Calculated properties

LaMnAl6 [P4/mmm], spins alternating (110) planes / GGA-PBEsol / theoretical band gap 0.0 eV
C4N5S3 [P-1], under an applied pressure of 2 GPa / r2SCAN-L / theoretical band gap 0.0 eV
RhBiSe [P2_13], under an applied pressure of 3 GPa / WC / theoretical band gap 0.3 eV
molybdenum trioxide (MoO3) [Cmcm], -2% [100] uniaxial strain / evGW@r2SCAN / theoretical band gap 1.0 eV; vs observed: unstrained MoO3 (orthorhombic alpha-MoO3, Pnma): band gap = 3.2 eV